{"compound": "Mn₄Ni₁₅Ge", "space_group": "P4/mmm", "method": "r2SCAN", "μ_0M_s [T]": 1.21, "spin polarization P at the Fermi energy [%]": -31}
{"compound": "La₄GeBiTe₂", "space_group": "P2/m", "method": "r²SCAN+rVV10", "rigidity modulus [GPa]": 32.6, "E-modulus [GPa]": 82.3, "Poisson ratio": 0.26, "mass density [g/cc]": 6.71, "B [GPa]": 57.6, "universal anisotropy index A^U": 1.7}
{"compound": "ordered Mg₁.₅Zn₁.₅As₂", "space_group": "Cm", "method": "r2SCAN", "heat of formation [eV/atom]": -0.45}
{"compound": "Ta₂Fe₇", "space_group": "Fmmm", "method": "r2SCAN", "heat of formation [eV/atom]": -0.03}
{"compound": "Pb4MgTi2WO12", "space_group": "I4/mmm", "method": "r2SCAN", "electron band mass [m_0]": 0.79}
{"compound": "CeIrSi₂", "space_group": "Cmcm", "method": "r2SCAN", "heat of formation [eV/atom]": -1.00}
{"compound": "V₆W₅Ru", "space_group": "Immm", "method": "r2SCAN", "density of states at the Fermi level with spin-orbit coupling [per eV per atom]": 0.49, "binding energy per atom relative to free atoms (SOC included) [eV/atom]": 6.14}
{"compound": "BaIrZn3", "space_group": "P4/nmm", "method": "r2SCAN", "C_abs/V of a small sphere in water (400–700 nm) [μm²/μm³]": 13, "C_abs/V of a small sphere in water (700–1350 nm) [μm²/μm³]": 18}
{"compound": "Pd5Au4Bi", "space_group": "P4/mmm", "method": "r2SCAN", "calculated bandgap [eV]": 0.00}
{"compound": "CaIrP", "space_group": "P2₁3", "method": "r2SCAN", "wavelength of the reflectance dip [nm]": 700, "dip reflectivity R_dip [%]": 44}
{"compound": "Ti3Ni2Zn3", "space_group": "P-62m", "method": "r2SCAN", "remark": "metallic, and in good metals electrons carry most of the heat", "Pugh's ratio B/G": 2.40, "longitudinal speed of sound [km/s]": 5.66, "transverse elastic wave velocity vt [km/s]": 2.93, "Debye velocity [km/s]": 3.28, "θD [K]": 402, "minimum phonon thermal conductivity [W/(m K)]": 1.1}
{"compound": "ordered Ba₀.₂₅Sr₀.₇₅Pd₂", "space_group": "R3m", "method": "r2SCAN", "5d-projected local density of states at the Fermi level per eV per barium atom": 0.28, "4d-projected local density of states at the Fermi level per eV per strontium atom": 0.17, "4d-projected local density of states at the Fermi level per eV per palladium atom": 0.16}
{"compound": "Ag9InGa2", "space_group": "P4/mmm", "method": "r2SCAN", "mean Bader effective charge QB of Ag [e]": -0.11, "mean Bader effective charge QB of In [e]": 0.44, "mean Bader effective charge QB of Ga [e]": 0.26}
{"compound": "LiEuTiO₄", "space_group": "Pbcm", "measured": "volume = 11.69 Å³/atom (diffraction)", "method": "r2SCAN", "volume [Å³/atom]": 11.7}
{"compound": "Ca₃Ni₂Ge₄", "space_group": "C2/m", "method": "r2SCAN", "ε″ (interband, 0.5 eV)": 47, "ε″ (interband, 0.75 eV)": 25, "ε″ (interband, 1 eV)": 14, "ε″ (interband, 1.25 eV)": 16, "ε″ (interband, 1.5 eV)": 9.4, "ε″ (interband, 2 eV)": 12}
{"compound": "Ca8Bi5Sb", "space_group": "I-4", "method": "r²SCAN+rVV10", "electron occupation of the 5p subshell per antimony atom": 4.8, "DOS-weighted average of E − EF over occupied Sb 5p states [eV]": -1.42}
{"compound": "Mg₄Ir₂GeSi", "space_group": "P6̄m2", "method": "r2SCAN", "C11 [GPa]": 257, "C12 [GPa]": 122, "C13 [GPa]": 47.2, "C33 [GPa]": 150, "C44 [GPa]": 70.6}
{"compound": "Ca2Mg5Si8O22(OH)2", "space_group": "C2/m", "method": "HSE06", "calculated bandgap [eV]": 6.87}
{"compound": "Mg₅ZrZn₆", "space_group": "Cmmm", "method": "r2SCAN", "heat of formation [eV/atom]": -0.12}
{"compound": "PrCuO₂", "space_group": "R3̄m", "method": "r²SCAN shifted to the HSE06 gap", "refractive index perpendicular to the c axis at 589 nm": 2.18, "c-axis refractive index at 589 nm": 2.02}
{"compound": "Pd₂SnS₃", "space_group": "P3̄m1", "method": "r2SCAN", "nearest-neighbour bond length d(Pd–S) [angstrom]": 2.38, "nearest-neighbour bond length d(Sn–S) [angstrom]": 2.69}
{"compound": "KTlCO₃", "space_group": "C2/c", "method": "r²SCAN shifted to the HSE06 gap", "lowest photon energy with direct absorption coefficient α_dir ≥ 1 μm⁻¹ [eV]": 4.69, "calculated absorption onset relative to the band gap [eV]": 0.16, "lowest photon energy with direct absorption coefficient α_dir ≥ 10 μm⁻¹ [eV]": 4.85, "direct contribution to the absorption coefficient at 589 nm [per μm]": 0.00, "ideal PCE at 0.5 μm absorber thickness (direct transitions only) [%]": 0.0}
{"compound": "CaLa₄Sb₅", "space_group": "Immm", "system": "121Sb Mössbauer parameters", "method": "r²SCAN+rVV10", "mean isomer shift δ with respect to InSb [mm/s]": 0.83}
{"compound": "Sr₂Au₃P", "space_group": "Fmmm", "method": "r2SCAN", "L* (CIELAB colour)": 76, "a* value": 0.00, "CIELAB yellow-blue coordinate b*": 5, "C* value in CIELAB color space": 5}